Simulation summary

triclinic C6H2B2Cl2O4 [P-1, #2] | rVV10 | theoretical bandgap 3.3 eV
orthorhombic Al4Pt5PdCe2 [Cmmm, #65], using the Ca2PdPt5Al4 cell parameters | HSEsol | theoretical bandgap 0.0 eV
trigonal GaIn7Sb5As3 [P3m1, #156], at p = 8 GPa | HSE12s | theoretical bandgap 0.0 eV
MgPbZnSe3 [P63mc], at 6 GPa | AM05 | theoretical bandgap 0.9 eV
Cd5HgS5Te [P3m1], at 2 GPa | hybrid DFT (HSE06) | theoretical bandgap 0.4 eV
CeIrAl4Sn2 [P4/mmm] | hybrid DFT (HSE06) | theoretical bandgap 0.0 eV
rhombohedral BeCd6S3Te4 [R3m, #160] | DFT-PBEsol (remark: doubtful: the gap is so narrow that the bands may be crossed or inverted) | theoretical bandgap 0.1 eV
orthorhombic BiMg2KCsSb [Aem2, #39], using the RbKMg2BiSb cell parameters | hybrid DFT (HSE06) | theoretical bandgap 1.4 eV
monoclinic PtSn2S4Se2 [C2/m, #12] | HSE06+D3(BJ) | theoretical bandgap 1.1 eV
Cd3MgS2Te2 [Pmm2], -0.8% biaxial strain in the (100) plane | DD-RSH-CAM | theoretical bandgap 1.9 eV
monoclinic Zn2Pt4Sc3 [C2/m, #12] | DFT (LDA) | theoretical bandgap 0.0 eV
tetragonal Co2RuTa [I4/mmm, #139] | WC | theoretical bandgap 0.0 eV
monoclinic HgCdBeSe3 [Cm, #8] | hybrid DFT (HSE06) | theoretical bandgap 1.5 eV
cubic C4H12Br4FeP [F-43m, #216] | DFT (r2SCAN) | theoretical bandgap 1.8 eV
orthorhombic Fe3Mn13 [Amm2, #38], +2.4% biaxial strain parallel to (100), zero out-of-plane strain | hybrid DFT (HSE06) | theoretical bandgap 0.0 eV
triclinic SiGe3N4O2 [P1, #1], biaxially strained by +4.5% in the (001) plane | B1WC | theoretical bandgap 4.1 eV
rhombohedral LuSbO3 [R3m, #160] | hybrid DFT (HSE06) | theoretical bandgap 4.8 eV
rhombohedral V2Ba3O8 [R-3m, #166] | GW (G0W0@r²SCAN) | theoretical bandgap 6.3 eV [measured: optical gap = 3.57 eV (powder, diffuse reflectance edge)]
tetragonal Y2ZnSiN4 [I-42m, #121], using the ZnY2GeN4 cell parameters | GW (G0W0@r²SCAN) | theoretical bandgap 1.7 eV
orthorhombic ScHg2RbTe4 [I222, #23], +0.75% [010]/[100] shear strain | hybrid DFT (HSE06) | theoretical bandgap 2.1 eV
monoclinic Ru2P2SeS [P2_1, #4] | OFR2 | theoretical bandgap 0.6 eV
SbSO [I4/mmm] | rSCAN | theoretical bandgap 0.0 eV
monoclinic Al2Bi2Te3S3 [Pm, #6] | sX-LDA | theoretical bandgap 0.7 eV
orthorhombic Tl2GeClBr3 [Immm, #71] | hybrid DFT (HSE06) | theoretical bandgap 1.6 eV